When CdSe0.6Te0.4 (hexagonal, P63mc) is measured, the band gap is 1.55 eV (film, optical absorption). Within GW (G0W0 from r²SCAN), ordered CdSe₀.₆Te₀.₄ in Imm2 is found to have a calculated E_gap of 1.29 eV.
WVS₃Se in P3m1 (ε_biax = +1.5% in the (0001) plane, all other strains zero) was studied in PBEsol+SOC, where its net spin moment equals 0.12 μ_B/atom.
the lutetium scandium nitride LuSc₂N in R-3m was studied in MACE-MPA-0 (machine-learned potential), where its lowest zone-center optical phonon frequency (negative if imaginary) equals 56.62 cm⁻¹.
Within r²SCAN+D3(BJ)-ATM, YAlGa intermetallic in P-6m2 (using the YAlSi cell parameters) (remark: doubtful) is found to have a ρλ along the c-axis of 20.06 10⁻¹⁶ Ω m².
the sodium gallium germanide NaGaGe in P6₃/mmc was studied in CAM-B3LYP, where its calculated lowest direct bandgap equals 3.060 eV.
Within HISS, ordered LaNi₄Si₀.₅Ge₀.₅ in Immm is found to have a calculated E_gap of 0.00 eV.
LaFe2C2 in I4/mmm was studied in LDA, where its near-Fermi-level density of states (DOS, window half-width ≈ 0.2 eV) equals 0.684 states/eV per atom.
Within r²SCAN, Ga2O3 in Pbcn (+2% biaxial strain in the (100) plane) is found to have a distance from O to its farthest first-shell neighbor of 2.106 Å and an out-of-plane strain ε_⊥ for the (100) orientation of -1.900 %.
Within r²SCAN+rVV10, NiAgCu3 in Imm2 (+1.5% biaxial strain in the (001) plane) is found to have a near-Fermi-level density of states (DOS, window half-width ≈ 0.2 eV) of 0.414 states/eV per atom.
graphane (CH) in P-3m1 was studied in rev-vdW-DF2, where its V/N equals 6.4 Å3/atom.
Within r²SCAN, CaTlO6I in P312 (on the lattice of BaTlO6I) (remark: doubtful: two programs disagree under PBEsol) is found to have a lowest zone-center optical phonon frequency (negative if imaginary) of -40.45 cm⁻¹.
LaYOs₄ intermetallic in F-43m was studied in vdW-DF-cx (remark: doubtful: it includes the strain energy of another functional's geometry), where its E_form equals -0.12 eV/atom.
Within HSE, Cd3Sc3P3SeS2 in Cm is found to have an E_form of -1.01 eV/atom.
Within r²SCAN, Tl₄SbBi₃ in P-43m is found to have a volumetric mass density of 8.082 g/cc, an average nearest-neighbor distance of 2.946 Å, a unit-cell parameter a of 6.853 Å and an avg. NN distance at the Tl site (4 neighbors) of 2.968 Å.
CoIrGe2 in Pmn21 (+2% uniaxial strain along [010]) was studied in r²SCAN, where its near-Fermi-level density of states (DOS, window half-width ≈ 0.2 eV) equals 0.681 states/eV per atom, its strain-induced change in total energy equals 2.440 meV/atom and its uniaxial stress (+ tensile, − compressive) equals 2.663 GPa.
Within LDA, PtCu₃ intermetallic in R-3m is found to have a near-Fermi-level density of states (DOS, window half-width ≈ 0.2 eV) of 0.339 states/eV per atom and a mean magnitude of the group velocity on the Fermi surface of 8.578 10⁵ m/s.